{"compound": "LaFe2Ge2", "space_group": "I4/mmm", "method": "r2SCAN+SOC", "average volume per atom [A^3/atom]": 17.2}
{"compound": "Li2BaSrSb2", "space_group": "P-4m2", "method": "DFT-HSE06", "conduction-band effective mass [m_e]": 0.97}
{"compound": "K2NiF4-type Ba2SnO4", "system": "under uniaxial strain of +1% in the [110] direction", "method": "rigid-ion Morse (force field)", "average volume per atom [A^3/atom]": 16.5, "experimental value": "unstrained Ba2SnO4 (I4/mmm): volume 16.17 Å³/atom (diffraction)"}
{"compound": "niobium ruthenium silicide NbRuSi2", "space_group": "P4/nmm, no. 129", "method": "DFT-HSE06", "bulk modulus [GPa]": 170}